Crystal; Symmetry; Case; Functional; Remark; Valence band maximum below the vacuum level [eV]; lab value
C; Fd-3m; (111) surface, 10.3 Å film, hydrogen-capped; PBE+D3(BJ); -; 3.61; -
ZnLaSbO; -; slab cut parallel to the (100) plane, ~8 Å thick, indexed on the ordered crystal's axes, outermost Sb replaced by As; DFT (PBEsol); -; 2.91; -
ScInO3; R3c; (11-20) surface, 5.4 Å film; BLYP; -; 6.15; -
PtS2; No. 164; 2D sheet, layer number N = 1; r2SCAN meta-GGA; -; 6.64; -
Al2GaAsSb2; No. 156; (11-20) surface, 8.6-Å-thick slab; DFT (PBE); -; 4.87; -
CaC2-I; No. 139; (110) surface, 13.5-Å-thick slab; LAK; -; 5.24; -
AlBP2; No. 156; (11-20) surface, 3.5-Å-thick slab; DFT (PBE); -; 5.55; -
Al2GaSb3; No. 156; (11-20) surface, 6.6-Å-thick slab; DFT (PBE); -; 4.79; -
Cs2ClBr; No. 166; (10-10) surface, 7.4-Å-thick slab; DFT (PBE); -; 5.04; -
PbSn2SeTe2; No. 156; (11-20) surface, 4.4-Å-thick slab; RPBE; -; 4.49; -
B4 MgO; -; (10-10) surface, 14.3-Å-thick slab; HSE06 hybrid DFT; -; 6.53; MgO (Fm-3m): ionisation energy 6.7 eV (MIES)
MgSn5O6; Pm; sheet, 1 layer; PBE+D3(BJ); doubtful; 4.98; -
Sn2S3Se; Pm; sheet, 4 layers; HSE06 hybrid DFT; -; 6.86; -
zinc-blende AlP; F-43m; (110) surface, 5.8 Å film; DFT-LDA; -; 5.74; -
MgZnO2; C2/m; (010) surface, 4.5 Å film; r2SCAN+D3(BJ); -; 4.54; -
GaInS2; No. 164; 2D sheet, 2 monolayers; PBE+D3(BJ); -; 5.94; -
zinc-blende GaN; No. 216; (110) surface, 4.8-Å-thick slab; PBE0@PBE; -; 6.83; "GaN (P63mc): ionisation energy 7.5 eV (p-type; sum of electron affinity and band gap)"
Sb2S3; -; 2D sheet; PBE+D3; -; 6.34; -
zinc-blende CdTe; F-43m; (110) surface, 13.9 Å film; DFT (PBE); -; 5.20; ionisation energy 5.8 eV ((110) face)
BiNbLi2O6; No. 148; (11-20) surface, 10.4-Å-thick slab; DFT (PBEsol); -; 7.18; -
Li2AgF6; P42/mnm; (100) surface, 9.5 Å film; DFT (PBEsol); -; 8.81; -
WS2; -; sheet, under -2% of biaxial strain in its plane; DFT (PBE); -; 5.62; -
ThCl4; I41/amd; (110) surface, 17.9 Å film; HSE03; -; 8.98; -
CdCl2; -; 2D sheet; DFT (PBEsol); -; 7.92; -
SnSrS3; No. 62; (010) surface, 3.9-Å-thick slab; DFT (PBEsol); -; 6.53; -
TlAgSe; No. 62; (010) surface, 4.6-Å-thick slab; DFT (PBEsol); -; 4.05; -
zinc-blende AlAs; F-43m; (110) surface, 10.1 Å film; PW91; -; 5.37; AlAs (F-43m): ionisation energy 6 eV
Al2Ga2GeO8; No. 12; (001) surface, 7.6-Å-thick slab; WC; -; 6.75; -
GeSSe; -; neutral S-on-Se antisite in a sheet, 36-atom host supercell; HSE06 hybrid DFT; doubtful; 6.62; -
rock-salt SrO; Fm-3m; (001) surface, 15.6 Å film; HSE06 hybrid DFT; -; 4.55; -
Ge2S3Se; -; 2D sheet; HSE06 hybrid DFT; doubtful; 6.62; -
NaK4Cl5; No. 12; (100) surface, 6.4-Å-thick slab; HSE06 hybrid DFT; -; 5.92; -